First-principles data

Ag3AuTi2 (P4mm, No. 99), on the lattice of Sc2AuAg3; HSEsol; maximum local spin moment: 0.782 Bohr magnetons
ZnRuNbHf (I4/mmm, No. 139), +2.25% shear strain between [001] and [110]; HISS; density of electronic states g(E) within roughly 0.2 eV on either side of the Fermi level: 0.426 states/eV per atom; E(ε) − E(0): 1.957 meV/atom; shear stress component: 1.728 GPa
hcp lutetium, +3% biaxial strain in the (11-20) plane; PET-OMat-S (machine-learned potential); E(ε) − E(0): 13.47 meV/atom; mean in-plane normal stress in the tension-positive convention: 2.442 GPa
CoSn2 (Fm-3m), -1% biaxial strain in the (001) plane; r2SCAN+rVV10+SOC; density of electronic states g(E) within roughly 0.2 eV on either side of the Fermi level: 0.524 states/eV per atom; mean magnitude of the group velocity on the Fermi surface: 6.032 10⁵ m/s; E(ε) − E(0): 2.497 meV/atom; mean in-plane normal stress in the tension-positive convention: -2.046 GPa
Sr3CaO4 (Cmmm); MACE-MPA-0+D3(BJ) (machine-learned potential); bulk modulus B: 93 GPa
Pd2Al (I4/mmm, No. 139), on the lattice of AlAu2; PBEsol; lowest q = 0 optical phonon frequency ν_opt (minus sign if imaginary): 94.20 cm-1
Cu2GeS2Se (Imm2); PET-MAD-S 1.6 (machine-learned potential); V/N: 19 A^3/atom
Hg2CdS3 (P1, No. 1); HSE06+D3(BJ); calculated electronic band gap: 1.7 eV
CdHg5S4Se2 (P1); HSE06+D3(BJ) (remark: doubtful: it includes the strain energy of another functional's geometry); E_mix (ref. Hg3S2Se and Cd3S2Se, both C2): 3.063 meV/atom
SrIrAl4Si2 (P4/mmm); r2SCAN-L; calculated electronic band gap: 0.0 eV
Sn2CdHgSe4 (C2/m, No. 12); LDA; density of electronic states g(E) within roughly 0.2 eV on either side of the Fermi level: 0.141 states/eV per atom
I8Br3Cl (P1, No. 1); PET-OMat-S+D3(BJ) (machine-learned potential); bulk modulus B: 9 GPa
Sc2GeTe4 (C2/m); PBEsol (remark: without LO-TO splitting); highest phonon wavenumber at q = 0 (without LO–TO splitting): 241 cm-1
AuAlS2 (C2/c); PBEsol; V/N: 19 A^3/atom
LuSb2O4Cl (P4/mmm, No. 123), +0.8% biaxial strain in the (100) plane; MACE-MPA-0 (machine-learned potential); E(ε) − E(0): 0.792 meV/atom; mean in-plane normal stress in the tension-positive convention: 1.033 GPa
W (Im-3m); PBEsol; electron-phonon coupling constant λ: 0.299; electron mean free path (EMFP) at room temperature: 17.28 nm [observed: electron–phonon coupling constant 0.25 (bcc)]
C49 hafnium digermanide, -2% uniaxial strain along [001]; MACE-MPA-0 (machine-learned potential) (remark: without LO-TO splitting); highest phonon wavenumber at q = 0 (without LO–TO splitting): 227 cm-1
CuZn2Pd5 (I4/mmm, No. 139), on the lattice of Pd5Au2Cu; HSE06; calculated electronic band gap: 0.0 eV
FeInLa2O6 (R-3, No. 148); HSE06 (remark: not the ground state); formation energy per atom: -2.6 eV atom⁻¹
ZnCuTi2 (Cmmm, No. 65); HSE06; density of electronic states g(E) within roughly 0.4 eV on either side of the Fermi level: 0.466 states/eV per atom; spin polarization near the Fermi level: -0.28 %; maximum phonon frequency at Γ (simulation cell): 252.8 cm-1; maximum local spin moment: 0.822 Bohr magnetons
B20 nickel monosilicide, +2.4% uniaxial strain along [111]; PBEsol; V/N: 11 A^3/atom [observed: unstrained NiSi (Pnma): volume 12.09 Å³/atom (diffraction)]
OsNaCsO4 (I-4, No. 82); HSE06; V/N: 24 A^3/atom
Ni4ZrHf2Sb4 (I-42m, No. 121); N12; formation energy per atom: -0.7 eV atom⁻¹
Nb3TaCN (Cm, No. 8); OFR2; density of electronic states g(E) within roughly 0.2 eV on either side of the Fermi level: 0.619 states/eV per atom